DFT results

Crystal & Space group & System & Functional & Remark & Result & experiment \\
\hline
CdZn2O3 & Cmc2_1, #36 & (110) facet, film thickness 10.1 Å & r²SCAN & - & ionization potential 5.81 eV & - \\
SnPb2S3 & Imm2, #44 & (100) facet, film thickness 8.3 Å & PBEsol & - & ionization potential 4.58 eV & - \\
Nb8C3N5 & Amm2, #38 & - & r²SCAN & - & length of lattice vector a 2.992 Å; unit-cell edge length b 11.45 Å; c 10.36 Å & - \\
InZrSb2 & Amm2, #38 & Ti substituting for Zr (TiZr), 1 out of 6 & r²SCAN & - & substitution energy 1.11 eV & - \\
Pd6Ca2Si & R-3m, #166 & (0001) facet, film thickness 5.0 Å & r²SCAN & - & density of states within about 0.2 eV of the Fermi energy 0.236 states/eV per atom & - \\
V3C2 & Cmcm, #63 & Ti substituting for vanadium (Ti_V) (4-fold site), 1 out of 18 & PET-OMat-S (machine-learned potential) & - & substitution energy -0.10 eV & - \\
GdAuCu4 & F-43m & Fe substituting for Cu, 1 in 16 & r²SCAN & doubtful: it includes the strain energy of another functional's geometry & substitution energy 0.89 eV & - \\
Pd3RhGe4 & Pm, #6 & neutral Rh on the Ge site (RhGe) (site 1 of 4), simulation box of 32 atoms & r²SCAN & - & mean outward NN displacement Δr around the defect 0.123 Å; max. displacement of host atoms 0.292 Å & - \\
ordered CdS0.75Se0.25 & C2/m, #12 & (010) facet, film thickness 5.8 Å & r²SCAN & - & surface formation energy 0.85 J m-2 & - \\
Zn3CdSe2Te2 & Cm, #8 & (010) facet, film thickness 10.5 Å & HISS & - & theoretical minimum vertical band gap 2.742 eV & - \\
SnGeBi4Te8 & Cm, #8 & ultrathin sheet, layer number N = 1 & r²SCAN+D3(BJ) & doubtful & conduction band minimum below the vacuum level 4.83 eV & - \\
SnNiPd6 & P4/mmm, #123 & - & SOGGA & doubtful: the average over energy may be far from the value at the Fermi level itself, and can even change the other way & density of states within about 0.4 eV of the Fermi energy 1.319 states/eV per atom & - \\
NiPdCo2 & P-6m2, #187 & Ga substituting for Ni (GaNi), dopant: Ga, 25% & PBEsol & - & density of states within about 0.4 eV of the Fermi energy 1.067 states/eV per atom; spin polarization P close to the Fermi level -60.81 %; net μ_spin per cell 16.77 μB; maximum local spin moment 1.842 μB & - \\
Sr4IrO6 & R-3c & - & r²SCAN & - & V/N 14.9 Å3/atom & volume = 14.79 Å³/atom (diffraction) \\
Cu9Ag & C2/m, #12 & (010) facet, film thickness 3.6 Å & PBEsol & - & surface formation energy 1.71 J m-2 & - \\
Nb5C2 & P-1, #2 & neutral missing Nb atom (VNb) (site 2 of 3), simulation box of 28 atoms & PBEsol & - & density of states within about 0.4 eV of the Fermi energy 0.674 states/eV per atom & - \\
delta-Al3Ni2 & P-3m1 & Ge substituting for Ni, 1 in 12 & PBEsol & - & density of states within about 0.4 eV of the Fermi energy 0.228 states/eV per atom & - \\
NiCoSrP2 & I-4m2, #119 & (100) facet, film thickness 3.8 Å & PBEsol+DMFT & - & largest screened d-shell local moment in the paramagnetic phase 0.369 μB; largest equal-time local magnetic moment of any d shell 1.392 μB; ratio of the quasiparticle effective mass to the band mass 1.414 & - \\
SnAuSb & P2_13, #198 & (001) facet, film thickness 13.3 Å & PET-OMat-S (machine-learned potential) & - & surface formation energy 0.35 J m-2 & - \\
Cu5Ta & - & (101)-oriented slab, approximately 10 Å in thickness, {301}-oriented with respect to the parent tetragonal axes & rev-vdW-DF2 & - & vacuum work function 4.82 eV & - \\
Pd12AuIn3 & P4/mmm & Ge substituting for In (site 2 of 2), 1 in 6 & BEEF-vdW & - & substitution energy 0.43 eV & - \\
Sr2MgRhO6 & I4/m & - & r²SCAN & not the ground state & length of lattice vector a 5.531 Å; c 7.948 Å & - \\
CdLi2SiSeS2Te & P1, #1 & - & HSE12 & - & theoretical electronic band gap 3.02 eV & - \\
C15 Co2Ti & Fd-3m, #227 & Ta substituting for Co (TaCo), 1 out of 16 & PET-OMat-S (machine-learned potential) & - & substitution energy 0.59 eV & - \\